When 2H-carborundum (space group P6_3mc, No. 186) (under 5 GPa) is calculated with GFN1-xTB (tight binding), the volume is 11.1 Å³/atom. When SiC (P63mc) at ambient pressure is measured, the volume is 10.34 Å³/atom (diffraction).
We ran MACE-MPA-0 (machine-learned potential) on trigonal RuMo (space group P-3m1, No. 164) and found that its volume is 14.9 Å³/atom.
We ran PBE0@PBE on B1 potassium bromide and found that its computed smallest direct gap is 6.423 eV. Measurements on it find a band gap of 7.4 eV.
When D022 vanadium trialuminide (space group I4/mmm, No. 139) (+3% isotropic strain within the (001) plane) is calculated with LAK (remark: doubtful), the density of states within about 0.2 eV of the Fermi level is 0.166 states/eV per atom.
When orthorhombic barium monogermanide (BaGe) (space group Cmcm, No. 63) is calculated with r2SCAN, the volume is 33.1 Å³/atom. When BaGe (Cmcm) is measured, the volume is 32.45 Å³/atom (diffraction).
We ran HSE06 on alpha-CsCl (space group Pm-3m) (at 6 GPa) and found that its computed smallest direct gap is 6.210 eV. Experimentally, CsCl (Pm-3m) at ambient pressure has a band gap of 8.3 eV.
When NaNCO (space group R3m) (+2% biaxial strain in the (11-20) plane) is calculated with PBEsol, the longitudinal speed of sound in a polycrystal is 4.223 km/s, the transverse speed of sound in a polycrystal is 2.066 km/s and the elastic Debye temperature is 282.6 K.
We ran r2SCAN+rVV10 on perovskite potassium magnesium trifluoride (space group Pm-3m, No. 221) (+2.4% isotropic strain within the (001) plane) and found that its volume is 12.8 Å³/atom. In the lab, unstrained KMgF3 (Pm-3m) shows a volume of 12.70 Å³/atom (diffraction).
We ran PBEsol on hexagonal beryllium (Be) (space group P6_3/mmc, No. 194) ([0001] axis strained uniaxially by +1.2%) and found that its resistivity from phonons at 300 K (along c) is 4.651 μΩ cm and its electrons' mean free path at 300 K is 62.43 nm. In the lab, unstrained Be (α, hcp, P63/mmc) shows a resistivity of 3.54 μΩ cm (along c, 298 K).
When Lu2HfB6 (space group R-3m) is calculated with PBEsol, the computed band gap is 0.00 eV.
When tetragonal In3As2Sb (space group I-4m2, No. 119) is calculated with PBE0 (remark: doubtful: the run may have ended in a false, metastable or unconverged electronic or spin state), the computed band gap is 0.26 eV.
When cuprite (dicopper oxide) (under 8 GPa) is calculated with HSE06, the computed band gap is 2.22 eV. Experiment gives Cu2O (Pn-3m) at ambient pressure a band gap of 2.16 eV.
When AlN (space group F-43m) is calculated with PBEsol, the lattice constant a is 4.380 Å, the density is 3.240 g/cm³, the mean distance to the nearest neighbour is 1.897 Å and the mean distance from N to its 4 nearest neighbours is 1.897 Å. In the lab, AlN (F-43m) shows a = 4.38 Å (zincblende, metastable polytype). In the lab, AlN (P63mc) shows a density of 3.3 g/cm³ (ceramic, AlN > 97%).
When PdTe2 (space group P-3m1) is calculated with PBE, the volume is 25.4 Å³/atom. Measurements on it find a volume of 23.90 Å³/atom (113 K, diffraction).
When GaYN2 (space group P-4m2) is calculated with PET-OMAD-S (machine-learned potential), the lowest optical phonon at the zone centre (negative if imaginary) is 159.3 cm⁻¹.
We ran PBEsol on NbAlC2 (space group P3m1) (remark: doubtful: the cell's symmetry or starting geometry may have kept it from a lower structure) and found that its formation energy is 0.05 eV/atom.